Calculated properties

Ca1 Ni2 P2 (space group I4/mmm), (100) surface plane, 3.9-Å-thick slab
functional: DFT (r2SCAN)
work function φ: 3.68 eV

Td-WSe2, sheet, 2 layers thick
functional: optB86b-vdW
work function φ: 5.14 eV
lab value: WSe2 (P63/mmc): work function = 3.95 eV (monolayer, film, UPS)

Cu1 Ti2 (space group I4/mmm), (100) surface plane, 7.2-Å-thick slab
functional: vdW-DF-C09
work function φ: 2.99 eV

Heusler LiAg2Sn, (110) surface plane, 9.3-Å-thick slab
functional: PBE+D2
work function φ: 4.08 eV

Co2NiSi6 (space group P-3m1), (10-10) surface, 13.0 Å film
functional: DFT (PBEsol)
work function φ: 4.93 eV

Au1 Cu3 Sn4 (space group C2/m), (010) surface plane, 8.4-Å-thick slab
functional: RPBE
work function φ: 4.23 eV

rock-salt ZrN (space group Fm-3m), (001) surface plane, 9.2-Å-thick slab
functional: RPBE
work function φ: 1.76 eV
lab value: ZrN (Fm-3m): work function = 3.9 eV

Mo1 P1 (space group P6_3/mmc), (11-20) surface plane, 6.4-Å-thick slab
functional: DFT (PBEsol)
work function φ: 4.61 eV

orthorhombic NiGe, (001) surface plane, 8.8-Å-thick slab
functional: DFT (PBE)
work function φ: 4.49 eV

Ni1 S1, (001) film, ca. 14 Å thick
functional: DFT (PBEsol)
work function φ: 5.25 eV

TiNbN2 (space group P-6m2), (11-20) surface, 4.4 Å film
functional: DFT (PBE)
work function φ: 3.80 eV

MoGe2 (space group Pnma), (100) surface, 6.3 Å film
functional: DFT (PBE)
work function φ: 4.58 eV

VOCl (space group Pmmn), sheet, 2 layers
functional: DFT-LDA
work function φ: 5.25 eV

Ta1 W1 (space group Cmme), (010) surface plane, 6.9-Å-thick slab
functional: DFT-LDA
work function φ: 5.07 eV

Cd1 O1 (space group Fm-3m), (110) surface plane, 6.6-Å-thick slab
functional: r2SCAN+rVV10
work function φ: 5.10 eV

MnP-type IrSi (space group Pnma), (100) surface, 5.5 Å film
functional: DFT (PBEsol)
work function φ: 5.25 eV
lab value: IrSi (Pnma): work function = 5.08 eV (photoemission in UHV)

L12 La3In (space group Pm-3m), (111) surface plane, 14.7-Å-thick slab
functional: DFT (PBEsol)
work function φ: 2.48 eV

AuIn2 (space group Fm-3m), (110) surface, 9.2 Å film
functional: DFT (PBE)
work function φ: 4.10 eV

ZrTi3N4 (space group R-3m), (11-20) surface, 6.1 Å film
functional: DFT (r2SCAN)
work function φ: 3.01 eV

Ag1 Al2 Cu1 (space group P-6m2), (11-20) surface plane, 5.7-Å-thick slab
functional: r2SCAN+SOC
work function φ: 4.26 eV

TaAl3, (100) film, about 8 Å thick
functional: PBEsol+SOC
work function φ: 4.43 eV

cubic YSn3, (111) surface plane, 8.0-Å-thick slab
functional: DFT-LDA
work function φ: 4.40 eV

Hf2 N5 Ti3 (space group Immm), (001) surface plane, 7.6-Å-thick slab
functional: DFT (PBEsol)
work function φ: 3.67 eV

marcasite-type RuAs2 (space group Pnnm), (100) surface plane, 5.4-Å-thick slab
functional: DFT (PBE)
work function φ: 4.78 eV

CsCl-type VFe, (110) surface plane, 16.1-Å-thick slab
functional: r2SCAN+rVV10
remark: doubtful
work function φ: 4.55 eV

Nb2AlC MAX phase, (11-20) surface plane, 6.2-Å-thick slab
functional: DFT (PBE)
work function φ: 3.56 eV

N3 Ti2 Zr1 (space group P-3m1), (10-10) surface plane, 5.3-Å-thick slab
functional: PW91
work function φ: 3.61 eV

Ag1 As4 Co1 (space group P2_1/c), (010) surface plane, 6.0-Å-thick slab
functional: DFT (PBE)
work function φ: 4.69 eV

rock-salt SnSb (space group Fm-3m), (001) surface plane, 15.2-Å-thick slab
functional: PW91
work function φ: 4.22 eV

Hf1 O4 W1 (space group P4/mmm), (101) surface plane, 8.6-Å-thick slab
functional: DFT (PBEsol)
work function φ: 3.88 eV

Mo5 W2 (space group C2/m), (001) surface plane, 5.2-Å-thick slab
functional: DFT (PBEsol)
work function φ: 3.96 eV

NiAs-type CrSb (space group P6_3/mmc), (10-10) surface plane, 13.7-Å-thick slab
functional: DFT (PBEsol)
work function φ: 4.83 eV